Calculated properties

compound; space group; system; theory; remark; result; measured
TiPt2S5Se; P3m1, no. 156; -; r2SCAN+D3(BJ); -; wavenumber of the lowest-lying optical phonon at the Brillouin zone centre (negative if imaginary) 28.30 1/cm; -
BeCu2SiS4; I-42m; -; r²SCAN; -; volume 16.6 Å³/atom; -
Ga3AlPAs3; Pmm2; -; HSE; -; calculated E_g (direct) 1.830 eV; -
SrIrZn2; R3m, no. 160; -4.5% biaxial strain parallel to (0001), zero out-of-plane strain; SG4; -; wavenumber of the lowest-lying optical phonon at the Brillouin zone centre (negative if imaginary) 41.81 1/cm; -
PbSn2Se2Te; P3m1, no. 156; -; PET-OMAD-S (machine-learned potential); -; volume 28.5 Å³/atom; -
CsRbPb2STe2; Cm, no. 8; -; GGA-PBEsol; -; bulk elastic modulus 14 GPa; -
CsRbN3I; P4212; -; GGA-PBEsol; -; volume 27.6 Å³/atom; -
Sr3Lu4O9; R3, no. 146; -; r²SCAN; -; formation energy from the elements -3.51 eV/atom; -
ordered Hf0.25Zr0.75; Pmm2, no. 25; -; PET-OMAD-S (machine-learned potential); -; volume 22.3 Å³/atom; -
Al4SeS3H4; P1, no. 1; -; r2SCAN+D3(BJ); -; volume 19.5 Å³/atom; -
Mg6Tl2N; Fm-3m; -; r²SCAN; -; DOS within ~0.2 eV of E_F 0.410 states/eV per atom; -
Sr2Ir2InSi; P4mm, no. 99; -; PET-OMat-S (machine-learned potential); -; volume 24.7 Å³/atom; -
Mg2HfZr3In6; I4mm, no. 107; pressurized to 3 GPa; HSE; -; volume 21.3 Å³/atom; -
Ti4CSb2P; P-3m1, no. 164; -; PET-OMat-S (machine-learned potential); -; wavenumber of the lowest-lying optical phonon at the Brillouin zone centre (negative if imaginary) 87.54 1/cm; -
CdHgMn2Te4; P3m1, no. 156; using the CdHgZn2Te4 cell parameters; TASK; -; magnetic moment per atom 1.25 Bohr magnetons per atom; -
pyrite-type GeN2; -; +1.5% biaxial strain parallel to (001), zero out-of-plane strain; r2SCAN+D3(BJ); without LO-TO splitting; ω_max(Γ) 965 1/cm; -
gamma-TiAl; P4/mmm; -; r²SCAN; -; "lattice parameter a 2.810 Å; lattice parameter c 4.066 Å; ρ 3.871 g/cm³; mean nearest-neighbour (NN) spacing 2.810 Å"; "TiAl (tetragonal P4/mmm): a = 2.826, c = 4.074 Å (phase in multiphase Dy-doped Ti-Al alloy, XRD Rietveld refinement); TiAl (γ, P4/mmm): density 3.83 g/cm³"
cobalt sulfarsenide; Pmn2_1, no. 31; -; OFR2; -; volume 14.5 Å³/atom; CoAsS (Pca21): volume 14.51 Å³/atom (diffraction)
Ti4AuAg; P4/mmm; -; EAM (force field); doubtful: it relaxed to a cell whose proportions differ from the given one's by over 8%; bulk elastic modulus 104 GPa; -
YRuO3; Pnma, no. 62; biaxial ε_∥ = +2.4%, (010) plane; HSE; -; volume 11.7 Å³/atom; -
CoGaAl2; Cmcm; -; GGA-PBEsol; -; bulk elastic modulus 117 GPa; -
HfTiGe2; P2/m; -; r2SCAN+SOC; -; formation energy from the elements -0.48 eV/atom; -
chalcopyrite cadmium silicon arsenide; I-42d, no. 122; biaxial ε_∥ = +2%, (100) plane; HISS; -; wavenumber of the lowest-lying optical phonon at the Brillouin zone centre (negative if imaginary) 59.83 1/cm; -
RuPdSi; F-43m; -; GGA-PBEsol; -; Debye temperature derived from elastic moduli 377.6 K; -